First-principles data

According to r²SCAN, Ni(Ti) in n = 2 Ruddlesden–Popper O7Sr3Ti2 (substituted fraction x = 1/4) has a lattice constant a of 3.866 Å, a unit cell dimension c of 20.30 Å, a doped-site bond distance d_avg, averaged over the 6 nearest neighbours of 1.902 Å and a relative variation of the volume per atom of -2.553 %. At the WC level, Sn2SrZn (P21/m) shows an elastic Debye temperature θD of 219.4 K. At the r²SCAN level, AsLaORh (P4/nmm) shows a lattice constant a of 4.112 Å, a unit cell dimension c of 8.625 Å, a density of 7.576 g/cm3, a mean nearest-neighbour distance of 2.413 Å and a smallest interatomic separation of 2.383 Å. Experiment gives it a = 4.123 Å. According to PBEsol, Zn substituting for Cu in MgPd2Cu (C2/m) (1 in 8) has an electronic density of states near the Fermi level (within about 0.4 eV) of 0.242 states/eV per atom. At the r²SCAN level, the (110) surface of Zr3Ni (Cmcm) (12.3 Å film) shows a workfunction of 3.4 eV. At the r²SCAN level, an AuPdSc2(110) slab (P4/mmm) (4.7 Å slab) shows a mean nearest-neighbour distance of 2.683 Å, an extent of the slab's atomic coordinates along the surface normal of 2.365 Å and a smallest interatomic separation of 2.653 Å. At the r²SCAN level, a BaCoNiP2(100) slab (I-4m2) (5.7 Å slab) shows a surface formation energy of 1.0 J/m^2. According to r²SCAN, AlCGe6Si6 (P1) (two dopants in close proximity) (remark: doubtful) has a binding energy Eb of the defect pair (negative for attraction) of -0.182 eV. At the r²SCAN level, C3Ga2Ta5 (R-3m) shows an electronic density of states near the Fermi level (within about 0.4 eV) of 0.251 states/eV per atom. According to PBEsol, BTeZr2 (P63/mmc) has an electronic density of states near the Fermi level (within about 0.4 eV) of 0.451 states/eV per atom. At the PBEsol+D4 level, Ba3S5Si (P-43m) shows an average electronic part of the relative permittivity of 4.749, an orientationally averaged refractive index in the long-wavelength limit of 2.179 and a ne − no of 0.000. At the vdW-DF level, ordered Mg2Si0.75Ge0.25 (Pm-3m) shows a formation energy referenced to the Fm-3m phases of Mg2Ge and Mg2Si of 0.211 meV per atom. According to HSE12s, YIrSn (Pnma) has a calculated E_gap of 0.0 eV. At the r²SCAN level, P(Sb) (next to 4 Al) in ordered Ga0.2Al0.8As0.4Sb0.6 (Cm) (substituted fraction x = 1/18) shows a lattice constant a of 21.88 Å, a b-axis length of 4.206 Å, a unit cell dimension c of 5.925 Å, a doped-site bond distance d_avg, averaged over the 4 nearest neighbours of 2.424 Å and a relative variation of the volume per atom of -1.214 %. At the N12 level, IrYZn (Cmcm) shows an electronic density of states near the Fermi level (within about 0.4 eV) of 0.503 states/eV per atom. At the LDA level, Hg substituting for Au in Mg2PdAu4Zn (P4/mmm) (1 in 16) (remark: doubtful: it includes the strain energy of another functional's geometry) shows a substitution energy of 0.4 eV. At the SevenNet-0 (machine-learned potential) level, NdScGe (I4/mmm) shows a V/N of 25 A^3/atom. At the MS1 level, Ir(Ti) (3-fold site) in C5Ti8 (R-3m) (substituted fraction x = 1/16) shows an electronic density of states near the Fermi level (within about 0.4 eV) of 0.489 states/eV per atom. According to r2SCAN+rVV10, Sn(Ga) (site 2 of 3) in AlAs5BGa3 (Cm) (substituted fraction x = 1/15) (remark: doubtful: it includes the strain energy of another functional's geometry) has a substitution energy of 1.7 eV. At the optB88-vdW level, Ga(Ta) (site 1 of 3) in TaSe2 (tantalum diselenide) (P-6m2) (with 6.25% gallium) shows an electronic density of states near the Fermi level (within about 0.4 eV) of 0.629 states/eV per atom. At the HSE06 level, Ge(Si) in CMo2Si2Y (P4/mmm) (substituted fraction x = 1/16) shows an electronic density of states near the Fermi level (within about 0.4 eV) of 0.352 states/eV per atom. At the PBEsol level, Sb(Hg) in cubic mercuric telluride (F-43m) (with 6.25% antimony) shows a n at 193 nm of 1.196 and an extinction coefficient k at 193 nm of 2.081. At the LDA level, a neutral Sc vacancy (site 2 of 4) in Y2Sc4InN7 (Imm2) (28-atom cell) (remark: doubtful) shows a total spin moment per cell of 0.281 μB and a maximum site-projected spin moment of 0.128 μB. According to BEEF-vdW, an Al2GaV5(100) slab (I4/mmm) (9.1 Å slab) (remark: doubtful: it includes the strain energy of another functional's geometry) has a surface formation energy of 2.0 J/m^2.